First-principles data

hexagonal VRu7 (No. 187) by SevenNet-l3i5 (machine-learned potential) -> incompressibility 314 GPa
monoclinic InAl5Sb6 (No. 6), (001) biaxial strain, ε = +0.5% by PBEsol -> average volume per atom 30.4 Å^3/atom
Cr7Al (I4/mmm) by PBEsol -> incompressibility 250 GPa
tetragonal Hf4CO (No. 109) by r2SCAN+rVV10 -> average volume per atom 15.6 Å^3/atom
Na2LiAu3C6 (R32) by HSE06 -> formation energy per atom 0.23 eV/atom
C4Te6 (P21/c) by HSE06+D3(BJ) -> calculated direct gap E_g,dir 0.939 eV
LaH2I (R-3m) by PBEsol+D3(BJ) -> incompressibility 41 GPa
hexagonal CaLaScCu6 (No. 191) by PET-OMat-S (machine-learned potential) -> wavenumber of the lowest-lying optical phonon at the Brillouin zone centre (negative if imaginary) -32.70 1/cm
rock-salt HgSe (Fm-3m), at 1.5 GPa by PBEsol -> average volume per atom 22.5 Å^3/atom [experimental value: HgSe (F-43m) at ambient pressure: volume 27.98 Å³/atom (diffraction)]
hexagonal ordered FrZn0.5Cd0.5As (No. 187), (0001) biaxial strain, ε = +0.5% by r²SCAN -> a 4.464 Å, cell parameter along the c axis 12.03 Å, calculated density 6.189 g cm⁻³, average distance from each atom to its closest neighbor 3.029 Å, smallest first-neighbour distance of francium 3.932 Å, longest center-to-vertex distance in the Fr coordination polyhedron 4.464 Å
monoclinic ordered GaTeCl0.5Br0.5 (No. 8) by LDA (remark: doubtful: it includes the strain energy of another functional's geometry) -> formation energy per atom -0.65 eV/atom
trigonal V6AlSn (No. 147) by PET-MAD-S 1.6 (machine-learned potential) -> incompressibility 155 GPa
Ag2CdCa3Ga2S8 (P1), at 8 GPa by r²SCAN -> calculated density 4.568 g cm⁻³, average distance from each atom to its closest neighbor 2.381 Å, average distance from the Ca site to its 4 nearest neighbors 2.769 Å
orthorhombic MnAu5 (No. 65) by r²SCAN -> incompressibility 142 GPa
rhombohedral CaLa2CoO6 (No. 148) by MACE-MPA-0 (machine-learned potential) (remark: without LO-TO splitting) -> highest-frequency Γ mode without LO–TO splitting 503 1/cm
monoclinic BaLaNiSbO6 (No. 8) by HSE06 -> a 9.828 Å, unit cell dimension b 5.685 Å, cell parameter along the c axis 5.718 Å, calculated density 7.051 g cm⁻³, average distance from each atom to its closest neighbor 2.099 Å, β (conventional cell) 125.4 °